Simulation summary

We ran rev-vdW-DF2 on zinc-blende CdTe (F-43m) (remark: without LO-TO splitting) and found that its top optical phonon is 136 cm-1. Experiment gives it a highest zone-centre phonon of 141 cm⁻¹ (Raman scattering).

We ran r2SCAN+D3 on Ba2YCu3O7 (Pmmm) (remark: without LO-TO splitting) and found that its top optical phonon is 587 cm-1.

When pyrochlore Y2Ti2O7 (Fd-3m) is calculated with r2SCANh (remark: without LO-TO splitting), the top optical phonon is 800 cm-1.

We ran HSE06 on CdCl2 (R-3m) (remark: without LO-TO splitting) and found that its top optical phonon is 215 cm-1.

When cubic BaF2 (Fm-3m) is calculated with PBEsol (remark: without LO-TO splitting), the top optical phonon is 241 cm-1. In the lab, BaF2 (Fm-3m) shows a highest zone-centre phonon of 240.9 cm⁻¹ (fluorite, single crystal, 300 K, Raman spectroscopy).

We ran HSE06 on kyawthuite (BiSbO4) (remark: without LO-TO splitting) and found that its top optical phonon is 801 cm-1. When it is measured, the highest zone-centre phonon is 783 cm⁻¹ (powder, Raman).

When sanmartinite (ZnWO4) is calculated with r2SCAN, harmonic (remark: without LO-TO splitting), the top optical phonon is 901 cm-1. When ZnWO4 (P2/c) is measured, the highest zone-centre phonon is 908 cm⁻¹ (wolframite, monoclinic, powder, 300 K, Raman scattering).

We ran LAK on normal spinel MgAl2O4 (remark: without LO-TO splitting) and found that its top optical phonon is 778 cm-1. As measured, it has a highest zone-centre phonon of 768 cm⁻¹ (cubic spinel, single crystal, confocal Raman).

When orthorhombic PdSe2 is calculated with RPBE (remark: it relaxed far from the starting structure; without LO-TO splitting), the top optical phonon is 250 cm-1. As measured, it has a highest zone-centre phonon of 271.5 cm⁻¹ (orthorhombic puckered pentagonal layered, 300 K, Raman).

When orthorhombic K3SbS4 is calculated with PET-OMat, harmonic, on a structure that the potential relaxed and DFT didn't (remark: without LO-TO splitting), the top optical phonon is 366 cm-1. Experimentally, it has a highest zone-centre phonon of 390 cm⁻¹ (powder, Raman).

We ran revPBE+D3 on KPb2Cl5 (P2_1/c) (remark: it relaxed far from the starting structure; without LO-TO splitting) and found that its top optical phonon is 214 cm-1.

When alpha-Li2IrO3 (C2/m) is calculated with r2SCAN, harmonic (remark: without LO-TO splitting), the top optical phonon is 633 cm-1. Experiment gives it a highest zone-centre phonon of 640 cm⁻¹ (powder, micro-Raman).

When spinel LiTi2O4 (Fd-3m) is calculated with LDA (remark: without LO-TO splitting), the top optical phonon is 640 cm-1. As measured, LiTi2O4 (Fd-3m) has a highest zone-centre phonon of 625 cm⁻¹ (at 294 K, by Raman scattering, on a single-crystalline film).

We ran revPBE on rock salt SrSe (Fm-3m) (remark: without LO-TO splitting) and found that its top optical phonon is 120 cm-1. As measured, SrSe (Fm-3m) has a zone-centre TO phonon of 141 cm⁻¹.

When tellurobismuthite (Bi2Te3) is calculated with optB86b-vdW (remark: without LO-TO splitting), the top optical phonon is 138 cm-1. As measured, it has a highest zone-centre phonon of 134 cm⁻¹ (tetradymite, Raman spectroscopy).

When beta-MnS (F-43m) is calculated with PBE+U (remark: without LO-TO splitting), the top optical phonon is 268 cm-1. When MnS (rock salt, Fm-3m) is measured, the highest zone-centre phonon is 185 cm⁻¹ (infrared reflectance).

We ran rev-vdW-DF2 on rock-salt LiCl (Fm-3m) (remark: without LO-TO splitting) and found that its top optical phonon is 197 cm-1. When LiCl (Fm-3m) is measured, the highest zone-centre phonon is 201 cm⁻¹ (film, far-infrared transmission).

We ran LDA on BaMnO3 (P6_3mc) (remark: without LO-TO splitting) and found that its top optical phonon is 687 cm-1. Experimentally, BaMnO3 (P63mc) has a highest zone-centre phonon of 660 cm⁻¹ (single crystal, 295 K, Raman).

We ran rVV10 on FeSb2O4 (P42/mbc) (remark: without LO-TO splitting) and found that its top optical phonon is 612 cm-1. Experimentally, it has a highest zone-centre phonon of 709 cm⁻¹ (polarised Raman).

When cubic BaZrO3 (Pm-3m) is calculated with revPBE+D3 (remark: without LO-TO splitting), the top optical phonon is 491 cm-1. When it is measured, the highest zone-centre phonon is 520 cm⁻¹ (cubic perovskite, ceramic, IR spectroscopy).

When hcp Zn (P63/mmc) is calculated with AM05 (remark: without LO-TO splitting), the top optical phonon is 148 cm-1. In experiments on it, the highest zone-centre phonon is 4.57 THz, or 152 cm⁻¹ (hcp, 80 K, Γ3+ mode).

When scheelite-type BaMoO4 (I41/a) is calculated with r2SCAN (remark: without LO-TO splitting), the top optical phonon is 907 cm-1. As measured, BaMoO4 (I41/a) has a highest zone-centre phonon of 892 cm⁻¹ (spontaneous Raman).

When scheelite-type BaWO4 (I4_1/a) is calculated with BEEF-vdW (remark: without LO-TO splitting), the top optical phonon is 903 cm-1. In the lab, it shows a highest zone-centre phonon of 925 cm⁻¹ (spontaneous Raman).

We ran MS2 on V2GeC MAX phase (remark: without LO-TO splitting) and found that its top optical phonon is 679 cm-1.

We ran r2SCAN+D4 on EuPd2Si2 (I4/mmm) (remark: without LO-TO splitting) and found that its top optical phonon is 364 cm-1. When EuPd2Si2 (I4/mmm) is measured, the highest zone-centre phonon is 339 cm⁻¹ (tetragonal ThCr2Si2-type, single crystal, 300 K, Raman scattering).

When RbFeMo2O8 (P-3m1) is calculated with r2SCAN (remark: without LO-TO splitting), the top optical phonon is 974 cm-1.

When olivine-type LiNiPO4 is calculated with HSE06+D3 (remark: D3 may have made this false; without LO-TO splitting), the top optical phonon is 1171 cm-1.

We ran r2SCAN+D4 on wolframite-type MgWO4 (P2/c) (remark: without LO-TO splitting) and found that its top optical phonon is 926 cm-1. When it is measured, the highest zone-centre phonon is 916.8 cm⁻¹ (wolframite, highest Raman-active mode (Ag); infrared modes not listed, Raman spectroscopy).

We ran SCAN on delafossite CuInO2 (R-3m) (remark: without LO-TO splitting) and found that its top optical phonon is 676 cm-1. In the lab, it shows a highest zone-centre phonon of 678 cm⁻¹ (3-layer polytype, powder, Raman).

We ran LAK on Cs2AgBiBr6 (Fm-3m) (remark: without LO-TO splitting) and found that its top optical phonon is 176 cm-1. As measured, Cs2AgBiBr6 (Fm-3m) has a highest zone-centre phonon of 177.3 cm⁻¹ (single crystal, multi-wavelength Raman spectroscopy).

When ZB GaAs is calculated with r2SCAN, harmonic (remark: without LO-TO splitting), the top optical phonon is 265 cm-1. Measurements on it find a highest zone-centre phonon of 268.2 cm⁻¹ (far-infrared ellipsometry).

When double perovskite Ba2MgWO6 (Fm-3m) is calculated with HSEsol (remark: without LO-TO splitting), the top optical phonon is 850 cm-1. As measured, it has a highest zone-centre phonon of 817 cm⁻¹ (ordered perovskite, nu1 mode of WO6 octahedron, Raman).